Simulation summary

formula  space group  system  theory  remark  result  measured
Bi2 Cd8 Cs1 P4 Rb1  No. 12  -  PET-OMAD-S (machine-learned potential)  -  volume 27.7 Å³/atom  -
Ba2 La1 O6 Ru1  No. 2  neutral oxygen vacancy (V_{O}) (site 3 of 3), 30-atom cell, from the pure elements  HSE06  not the ground state; doubtful: it includes the strain energy of another functional's geometry  defect formation energy 4.10 eV  -
Au1 Rb1 Te3 U1(110) surface  No. 63  4.2 Å film  PBEsol  -  net moment 0.33 μB/atom  -
K2 Na2 S1 Se1  No. 99  neutral hydrogen interstitial (Hᵢ), 24-atom cell  r2SCAN  -  net spin moment of the cell 1 μB; largest spin moment on one atom 0.378 μB  -
NbW2S3Te3  Cm  Se substituting for S (site 2 of 3), 1 in 9  rVV10  -  substitution energy 0.62 eV  -
Sc3In2AlN6  P2/m  neutral N vacancy (next to 2 In and 4 Sc), 24-atom cell, from the pure elements  LDA  doubtful: it includes the strain energy of another functional's geometry  defect formation energy 3.28 eV  -
Ba1 Ga4 Pt2 Rh1  No. 166  neutral gallium vacancy (V_{Ga}) (13-fold site), 32-atom cell  HSE06  -  density of states within about 0.4 eV of the Fermi level 0.336 states/eV per atom  -
Ni1 Ru4 Zr5(110) surface  No. 123  6.8 Å film  r2SCAN  -  surface energy 2.10 J/m2  -
As1 P1 Sr2 Zn1(100) surface  No. 11  21.1 Å film  PBEsol+D3(BJ)  -  theoretical smallest direct gap 0.515 eV  -
Ru1 Sn2  No. 140  gold-for-tin substitution (Au_{Sn}), 1 in 16  r2SCAN  -  lattice constant a 6.353 Å; lattice constant c 5.792 Å; mean distance from the doped site to its 15 nearest neighbours 3.214 Å; change in volume per atom -0.517 %  -
In1 Ir8 La3  No. 160  tin-for-indium substitution (Sn_{In}), 1 in 4  PBEsol  -  substitution energy -0.01 eV  -
N2 O1 Ta1 Y1(110) surface  No. 26  6.3 Å film  HSE06  -  theoretical band gap 3.27 eV  bulk N2 O1 Ta1 Y1 (alloy, Pnma): band gap = 2.1 eV (diffuse reflectance)
magnesium orthovanadate(0001) surface  No. 166  9.1 Å film  MS2  -  electron affinity 5.34 eV  -
A15 Mo3Sn  Pm-3n  Lu substituting for Mo, 1 in 24  PBEsol  -  density of states within about 0.4 eV of the Fermi level 0.558 states/eV per atom  -
Co1 Cu1 Sn4(101) surface  No. 123  14.4 Å film  HSE06  doubtful: it includes the strain energy of another functional's geometry  surface energy 0.60 J/m2  -
CeCoSi2  Cmcm  Al substituting for Si (3-fold site), 1 in 16  HSE06  -  density of states within about 0.4 eV of the Fermi level 0.559 states/eV per atom  -
L12 Co₃Pd(111) surface  -  4.1 Å film  EAM (force field)  -  surface energy 1.79 J/m2  -
Pt3 S1 Se2 Te3  No. 8  neutral antisite selenium on the tellurium sublattice (Se_{Te}) (site 1 of 3), 27-atom cell, from the pure elements  LDA  doubtful: it includes the strain energy of another functional's geometry  defect formation energy 0.00 eV  -
Co2 Sc2 Zn1(100) surface  No. 71  7.9 Å film  rev-vdW-DF2  doubtful: it includes the strain energy of another functional's geometry  surface energy 1.81 J/m2  -
SrCaSi4  P-3m1  Cd substituting for Ca, 1 in 4  r2SCAN  -  density of states within about 0.4 eV of the Fermi level 0.201 states/eV per atom  -
nickel disilicide  No. 225  -  HSE06  -  volume 13.0 Å³/atom  volume = 13.17 Å³/atom (diffraction)
breyite (CaSiO3)  P-1  Ta substituting for Ca (site 2 of 3), 1 in 6  SCAN+rVV10  -  theoretical widest gap near the Fermi level 4.005 eV; theoretical gap between filled and empty levels 0.663 eV  -
D03 Fe₃Ge  -  zinc-for-germanium substitution (Zn_{Ge}), 1 in 8  r2SCAN  -  density of states within about 0.4 eV of the Fermi level 0.780 states/eV per atom; spin polarisation near the Fermi level -52.70 %; net spin moment of the cell 58.2 μB; largest spin moment on one atom 2.697 μB  -
S3 Se1 Sn1 Ti1  No. 8  -  HSE06+D3(BJ)  doubtful  theoretical band gap 0.50 eV  -